ordered CsRbAuAs$_{0.5}$P$_{0.5}$ in Pm | r2SCAN | calculated density 5.664 g/cm^3 | ⟨d$_{NN}$⟩ 3.004 Å | a-axis length 6.561 Å | lattice constant b 6.653 Å | c 6.638 Å | cell angle beta (conventional cell) 108.6 °
Sr$_6$SnSiNF in F$\bar{4}$3m | LDA | formation energy per atom -1.21 eV atom⁻¹
CdAlSbSe in R3m, under biaxial strain of -3% in the (0001) plane | CAM-B3LYP | V/N 27.8 Å³/atom
InGa$_2$As$_3$ in P6$_3$mc | PBEsol (remark: doubtful) | lattice thermal conductivity κ$_L$ along c at 300 K 11.38 W/mK
ordered Ba$_{0.5}$Sr$_{0.5}$Ga in P4/mmm | PBEsol | V/N 30.0 Å³/atom
ordered SrAg$_4$Zn$_{0.5}$Hg$_{0.5}$ in P$\bar{6}$m2 | mBEEF | V/N 21.9 Å³/atom
Pb2MgSSe2 in Imm2, +0.75% uniaxial strain along [100] | r2SCAN | V/N 25.7 Å³/atom
SrPdSn$_2$Si in I4mm | MS1 | near-Fermi-level density of states (DOS, window half-width ≈ 0.2 eV) 0.302 states/eV per atom
CaLaRu$_2$Sn$_2$ in P4mm | MACE-MPA-0 (machine-learned potential) (remark: without LO-TO splitting) | top zone-centre optical mode 185 cm^-1
ordered BaZnSi$_{0.5}$Ge$_{0.5}$ in P$\bar{6}$m2 | MACE-MPA-0 (machine-learned potential) (remark: without LO-TO splitting) | top zone-centre optical mode 205 cm^-1
ordered Hf$_{0.5}$Ti$_{0.5}$Se$_2$ in P2/m, at 2 GPa | r2SCAN+D3(BJ) | maximum first-shell bond length around hafnium 2.633 Å | dilatation ΔV/V -5.165 %
Sc$_3$AlGeO$_8$ in Cm | LDA | calculated band gap 3.27 eV
YTiHfIr$_2$ in I$\bar{4}$m2 | LDA | near-Fermi-level density of states (DOS, window half-width ≈ 0.2 eV) 0.907 states/eV per atom
NbAl in P2$_1$3 | HISS | calculated band gap 0.00 eV
La2Rh4NiPtB2 in I4/mmm | r2SCAN | calculated density 10.44 g/cm^3 | ⟨d$_{NN}$⟩ 2.272 Å | a-axis length 6.070 Å | c 8.329 Å | mean nearest-neighbour (NN) distance of platinum for a coordination number of 2 2.170 Å | mean nearest-neighbour (NN) distance of nickel for a coordination number of 2 1.994 Å
Be$_4$Se$_3$O in P$\bar{4}$3m | PBEsol (remark: without LO-TO splitting) | top zone-centre optical mode 646 cm^-1
ordered AlAs$_{0.5}$Sb$_{0.5}$ in Pmm2 | M06-SX | calculated minimum direct band gap 1.206 eV
CaCl2-type GeO2 in Pnnm, at 4.5 GPa | PBEsol | V/N 9.2 Å³/atom [experiment: GeO2 (P42/mnm) at ambient pressure: volume = 9.23 Å³/atom (diffraction)]
WZr$_2$S$_3$Se$_3$ in P3m1 | GFN1-xTB (tight binding) (remark: doubtful: it relaxed to a cell whose proportions differ from the given one's by over 8%) | calculated band gap 0.00 eV
Ba2TiSnO6 in Fm-3m, at 3 GPa | HSE06 | calculated minimum direct band gap 4.788 eV
LiMgPdSn-type VFeCoSi | r2SCAN | V/N 11.2 Å³/atom
NaTiFeBiO6 in R3 | HSE06 | calculated band gap 0.00 eV
1T-SiTe2 in P-3m1, -1% uniaxial strain along [11-20] | rVV10 | lowest Γ-point phonon frequency excluding acoustic modes (imaginary reported as negative) 76.71 cm^-1
BaLaCd$_2$Zn$_2$ in P$\bar{3}$m1 | r2SCAN | (ρλ)_c 41.22 10⁻¹⁶ Ω m²
CuAgCl2 in P-4m2 | PBEsol | V/N 21.6 Å³/atom
TiAu2Ga in P63/mmc | SevenNet-l3i5 (machine-learned potential) | lowest Γ-point phonon frequency excluding acoustic modes (imaginary reported as negative) 31.64 cm^-1
Y2SiAlC in P4/mmm | HSE06 | formation energy per atom -0.49 eV atom⁻¹
Hg2GeSiAs4 in I-4, +2% uniaxial strain along [001], other dimensions held | B1WC | E$_{strain}$ 2.581 meV atom⁻¹ | uniaxial stress (tension positive) 1.840 GPa
wurtzite GaN in P6$_3$mc, uniaxial strain ε = -1.2% along [11$\bar{2}$0] | PBEsol | V/N 11.3 Å³/atom [experiment: unstrained GaN (P63mc): volume = 11.52 Å³/atom (diffraction)]
Sr2Ru4Si2AsP in Amm2, -2% uniaxial strain along [010] | MACE-MPA-0 (machine-learned potential) (remark: without LO-TO splitting) | top zone-centre optical mode 363 cm^-1
wurtzite-stannite MgCu$_2$SiS$_4$, under biaxial strain of -3.6% in the (010) plane | LDA | E$_{strain}$ 20.12 meV atom⁻¹ | direction-averaged in-plane stress σ$_{ip}$ (positive for tension) -4.904 GPa
ordered Cd$_{0.8}$Hg$_{0.2}$Se in I$\bar{4}$m2 | PBEsol (remark: doubtful: the gap is so narrow that the bands may be crossed or inverted) | calculated minimum direct band gap 0.141 eV